Calculated properties

DFT (r2SCAN) run on Mg₂Ti₃Ag (P4/mmm) (remark: doubtful) finished: magnetization M = 0.2 μB per atom
hybrid DFT (HSE06) run on MnInAl (Pmmm) finished: magnetization M = 0.0 μB per atom
DFT (LDA) run on half-Heusler MnCoTe, [111] axis strained uniaxially by -3% finished: magnetization M = 1.3 μB per atom
DFT (r2SCAN) run on quaternary Heusler MnCoNiSn (F4̄3m), (001)-plane biaxial strain: +0.5% finished: magnetization M = 1.5 μB per atom [experiment: unstrained MnCoNiSn (F-43m): saturation moment per atom = 1.2 μB (5 K, magnetisation isotherm to 50 kOe)]
r2SCAN+SOC run on FeSnF₆ (R3̄) finished: magnetization M = 0.5 μB per atom
DFT (r2SCAN) run on Sc₅Co₄Ni (P4/mmm), uniaxial [100] strain of +2.4%, laterally clamped finished: magnetization M = 0.1 μB per atom
HSE06+SOC run on HfV₂S₄Se₂ (P3̄m1) finished: magnetization M = 0.2 μB per atom
DFT-PBEsol run on AgCuAsO₄ (I4̄), [100], [001] shear strain component = +1.5% finished: magnetization M = 0.1 μB per atom
HSE12s run on FeNi₂HgN (P4/mmm) (remark: doubtful) finished: magnetization M = 0.4 μB per atom
r2SCAN+rVV10 run on PtMnTe4 (P2/m) (remark: not the ground state) finished: magnetization M = 0.6 μB per atom
DFT (r2SCAN) run on Co₆Zn₃SnPb₂ (Immm) finished: magnetization M = 0.4 μB per atom
rev-vdW-DF2+SOC run on CrRh₂Sn (I4/mmm), [110] axis strained uniaxially by -1% finished: magnetization M = 0.0 μB per atom
hybrid DFT (HSE06) run on FeCoPt₂Ni₄ (C222) finished: magnetization M = 1.2 μB per atom
hybrid DFT (HSE06) run on ScMn₂Si₂ (I4/mmm) finished: magnetization M = 1.5 μB per atom
DFT-PBEsol run on MgNbCo₂ (P4/mmm) finished: magnetization M = 0.2 μB per atom
DFT (r2SCAN) run on AgErS₂ (R3̄m), constrained to the KErS₂ lattice (remark: doubtful: the cell isn't fully relaxed) finished: magnetization M = 0.8 μB per atom